* Na2Rb2TeSe (Imma): DFT-PBEsol average volume per atom 36 A^3/atom
* WPd3Rh5 (Imm2): DFT-HSE06 theoretical E_gap 0.0 eV
* BeCd6Se7 (R3): DFT-HSE06 average volume per atom 27 A^3/atom
* orthorhombic BaSi2, +3.6% biaxial strain in the (100) plane: r²SCANh theoretical smallest direct gap 1.477 eV [lab value: BaSi2 (Pnma): smallest direct gap 1.39 eV (film, 500 nm, 295 K, direct absorption edge from photocurrent spectrum)]
* AlCu5 (P2/m): DFT-HSE06 (remark: doubtful: it includes the strain energy of another functional's geometry) formation energy from the elements -0.1 eV per atom
* MgTiF6 (P-31c): DFT-r2SCAN formation energy from the elements -3.8 eV per atom
* IrB2 (Pmmn), at 20 GPa: DFT-r2SCAN maximum distance from Ir to its first-shell neighbors 2.219 Å, volumetric change -6.031 %
* PbCdSTe (I-4m2): DFT-HSE06 formation energy from the elements -0.4 eV per atom
* CsRbPdSi2 (P3m1): DFT-r2SCAN minimum optical phonon frequency ω_min at the Γ point (imaginary modes negative) 19.14 cm⁻¹
* NbWMo2Co12 (P-6m2): SCAN+rVV10 theoretical E_gap 0.0 eV
* CoIr3Ge2 (P-6m2), at 6 GPa: v2-sregTM average DOS within approximately ±0.2 eV of the Fermi level 0.587 states/eV per atom
* CeLi2In (P4/mmm): DFT-PBEsol minimum optical phonon frequency ω_min at the Γ point (imaginary modes negative) 52.18 cm⁻¹
* Ca2Co2CuO5 (Amm2), +2% biaxial strain in the (001) plane: DFT-r2SCAN (remark: doubtful: the run may have ended in a false, metastable or unconverged electronic or spin state) average volume per atom 12 A^3/atom
* AuCl3 (P21/c), +1.5% shear strain between [001] and [010]: evGW@r²SCAN theoretical E_gap 3.9 eV
* Mg2Sn4Se5Te (P3m1): PET-OMAD-S (machine-learned potential) elastic tensor component C44 38.62 GPa, Poisson's ratio (Voigt–Reuss–Hill average) 0.282, polycrystalline P-wave velocity 3.875 km s⁻¹, polycrystalline transverse sound velocity 2.136 km s⁻¹, θD from the mean sound velocity 241.5 K
* V6O (P-31m): DFT-HSE06 theoretical E_gap 0.0 eV
* NaAlS2 (R-3m), on the lattice of AgAlS2: DD-r²SCANH+SOC theoretical smallest direct gap 3.365 eV
* Y4RuNi3 (I4/mmm), +0.75% biaxial strain in the (001) plane: DFT-PBEsol average volume per atom 19 A^3/atom
* MnAu4Mg3 (I4/mmm), +0.75% biaxial strain in the (001) plane: DFT-PBEsol total magnetic moment per atom 0.5 μB per atom
* HgCdSSe (Cm): DFT-r2SCAN average volume per atom 28 A^3/atom
* CdSn5Te6 (C2/m): SCAN (remark: doubtful: it includes the strain energy of another functional's geometry) formation energy from the elements -0.2 eV per atom
* MgPt4PdSb (P4/mmm), -1.5% biaxial strain in the (001) plane: DFT-HSE06 average DOS within approximately ±0.2 eV of the Fermi level 0.244 states/eV per atom
* C10H10Cl2CdN6O2 (P-1): M11 theoretical smallest direct gap 9.007 eV
* Sc6Zn7 (R-3m): DFT-r2SCAN average DOS within approximately ±0.4 eV of the Fermi level 0.958 states/eV per atom, VRH shear modulus G 35.59 GPa, modulus of elasticity (Hill average) 92.76 GPa, elastic tensor component C11 125.7 GPa, elastic tensor component C12 52.10 GPa, elastic tensor component C13 57.80 GPa